crystal  space group  case  method  remark  result  lab value
Ca2Ga2SiO6(OH)2  I-42m  -  r2SCAN meta-GGA  -  bulk modulus 96 GPa  -
Ti2VO5  Cmcm  -  r2SCAN meta-GGA  -  energy of formation -3.09 eV/atom  -
CuAlSnSe4  I-4  -  HSE06 hybrid DFT  -  calculated least direct gap 1.59 eV  -
orthorhombic barium disilicide  Pnma  -  r2SCAN meta-GGA  -  electronic permittivity by r2SCAN 10.32  -
8H-silicon carbide  -  -  GW (G0W0@r²SCAN)  -  calculated band gap 3.01 eV  band gap 2.8 eV (8-layer polytype, optical)
LiBaCu4V3O13  P2_1/m  -  r²SCAN+U  -  volume 12.1 Å³/atom  -
Hf4ON  P2_1/c  (11-1)-oriented surface  r2SCAN meta-GGA  -  work function 3.52 eV  -
Gd2HfO5  Cmcm  -  HSE06 hybrid DFT  without scattering by spins  lattice thermal conductivity along a at 300 K by the Boltzmann equation in HSE06 10.18 W/(m K); lattice thermal conductivity along b at 300 K by the Boltzmann equation in HSE06 7.15 W/(m K); lattice thermal conductivity along c at 300 K by the Boltzmann equation in HSE06 11.83 W/(m K); mean lattice thermal conductivity with one isotope of each element at 300 K by the Boltzmann equation in HSE06 9.76 W/(m K); lattice thermal conductivity in its best direction at 300 K by the Boltzmann equation in HSE06 11.83 W/(m K)  -
Sr3MgO  Pm-3m  -  r2SCAN meta-GGA  -  bulk modulus 34 GPa  -
ScCu3  Pmmn  -  r²SCAN, from the Fermi surface  -  mean plasma frequency 4.83 eV  -
Mg2GaPN4  Pmn2_1  -  r2SCAN meta-GGA  -  lattice thermal conductivity along a at 300 K by the Boltzmann equation in r2SCAN 46.76 W/(m K); lattice thermal conductivity along b at 300 K by the Boltzmann equation in r2SCAN 33.08 W/(m K); lattice thermal conductivity along c at 300 K by the Boltzmann equation in r2SCAN 50.48 W/(m K); free path beyond which half of the heat is carried at 300 K by the Boltzmann equation in r2SCAN 218.2 nm; mean lattice thermal conductivity with one isotope of each element at 300 K by the Boltzmann equation in r2SCAN 44.86 W/(m K); share of the heat-carrying phonons' scattering that is by four-phonon collisions at 300 K by the Boltzmann equation in r2SCAN 1.9 %  -
Bi4Te2Se  R-3m  -  r²SCAN+D4  -  volume 33.8 Å³/atom  -